With r2SCAN, we obtain for Ga3AsSb2(1 1 0) surface [Cmc2_1] (4.1 Å thick film) a computed energy gap of 1.81 eV.

Calculations on TiNb3Ru6Al2(10-10) surface [P-3m1] (11.3 Å thick film) with PBEsol yield a computed energy gap of 0.00 eV.

Calculations on Mg2ZnO3(0 0 1) surface [Immm] (4.5 Å thick film) with HSE06 yield a computed energy gap of 1.73 eV.

Calculations on Zn3AlGaO6 [Pm] with LDA yield a computed energy gap of 1.35 eV.

With HSE06@PBE, we obtain for a 2D sheet of InGaS2 [R3m] (1 layer thick) a computed energy gap of 2.85 eV.

As measured, Na3Bi (6-layer polytype, P63/mmc) has a band gap of 0.07 eV (film, 3 layers, 4.5 K, scanning tunnelling spectroscopy). With PBE, we obtain for Na3Bi [Fm-3m] a computed energy gap of 0.00 eV.

With RPBE, we obtain for a (0001)-oriented film of Co (thickness ≈ 8 Å, Fe substituted for the outermost Co) a computed energy gap of 0.00 eV.

Calculations on SiGe2N4 [P2_1/m] with HSE06@PBE yield a computed energy gap of 4.11 eV.

With PBE0@PBE, we obtain for a sheet of Ge2TeS a computed energy gap of 2.08 eV.

Calculations on a 2D sheet of Sn2SSe [Pmc2_1] (N = 3 layers) with HSE06@PBE yield a computed energy gap of 1.24 eV.

Experimentally, GaAlO3 (alloy, R-3c) has a band gap of 6.45 eV (film, XPS energy-loss onset). Calculations on monoclinic GaAlO3(0 0 1) surface (5.6 Å thick film) with HSE06@PBE yield a computed energy gap of 3.91 eV.

With GLLB-SC, we obtain for BaCdSbF(1 0 0) surface [P4/nmm] (9.3 Å thick film) a computed energy gap of 1.33 eV.